Calculated properties

1. stishovite (SiO2) (P42/mnm): GLLB-SC calculated widest gap near the Fermi level 8.244 eV, calculated gap between filled and empty levels 8.244 eV; vs experiment: optical gap = 8.75 eV (single crystal, 290 K, optical absorption threshold)
2. W₄Se₅Te₃ (#156), Bi at the Se position (site 3 of 5), 1 in every 15 substituted: PBE+D3(BJ) calculated widest gap near the Fermi level 0.480 eV, calculated gap between filled and empty levels 0.000 eV